{"formula": "wurtzite InN", "sg": "P63mc", "xc": "DFT-PBEsol", "remark": "without LO-TO splitting", "highest-frequency Γ mode without LO–TO splitting [1/cm]": 560, "measured": "InN (F-43m): highest zone-centre phonon = 457 cm⁻¹ (film, Raman scattering)"}
{"formula": "TaW2", "sg": "I4/mmm, #139", "xc": "PET-OMAD-S (machine-learned potential)", "remark": "without LO-TO splitting", "highest-frequency Γ mode without LO–TO splitting [1/cm]": 197}
{"formula": "wurtzite zinc(II) oxide", "case": "[0001] axis strained by +2.25%, remaining dimensions unchanged", "xc": "DFT-PBEsol", "remark": "without LO-TO splitting", "highest-frequency Γ mode without LO–TO splitting [1/cm]": 521, "measured": "ZnO (P63mc): highest zone-centre phonon = 552 cm⁻¹ (the silent B1 mode, at 10 K, by inelastic neutron scattering, on a single crystal)"}
{"formula": "GaAl3As4", "sg": "P3m1, #156", "xc": "DFT-PBEsol", "remark": "without LO-TO splitting", "highest-frequency Γ mode without LO–TO splitting [1/cm]": 373}
{"formula": "Al2S3", "sg": "Cc", "xc": "PET-OMAD-S (machine-learned potential)", "remark": "without LO-TO splitting", "highest-frequency Γ mode without LO–TO splitting [1/cm]": 496}
{"formula": "CsCaH3 (cesium calcium hydride)", "sg": "Pm-3m, #221", "xc": "PET-OMAD-S (machine-learned potential)", "remark": "without LO-TO splitting", "highest-frequency Γ mode without LO–TO splitting [1/cm]": 1055}
{"formula": "Zr2Ag", "sg": "I4/mmm", "xc": "DFT-PBEsol", "remark": "without LO-TO splitting", "highest-frequency Γ mode without LO–TO splitting [1/cm]": 202}
{"formula": "MgZnO2", "sg": "R-3m, #166", "case": "[1-100] axis strained uniaxially by -1.6%", "xc": "DFT-PBEsol", "remark": "without LO-TO splitting", "highest-frequency Γ mode without LO–TO splitting [1/cm]": 540}
{"formula": "LuPd2Sn", "sg": "Fm-3m", "xc": "DFT-PBEsol", "remark": "without LO-TO splitting", "highest-frequency Γ mode without LO–TO splitting [1/cm]": 137}
{"formula": "Pd2Cd3", "sg": "P-3m1, #164", "xc": "rev-vdW-DF2", "remark": "without LO-TO splitting", "highest-frequency Γ mode without LO–TO splitting [1/cm]": 177}
{"formula": "LiN3", "sg": "R-3m", "xc": "DFT-PBEsol", "remark": "without LO-TO splitting", "highest-frequency Γ mode without LO–TO splitting [1/cm]": 2277, "measured": "LiN3 (C2/m): highest zone-centre phonon = 2092 cm⁻¹ (infrared-active asymmetric azide stretch)"}
{"formula": "D022 titanium trialuminide", "case": "(001) plane strained biaxially by +1.5%, remaining dimensions unchanged", "xc": "DFT-PBEsol", "remark": "without LO-TO splitting", "highest-frequency Γ mode without LO–TO splitting [1/cm]": 328}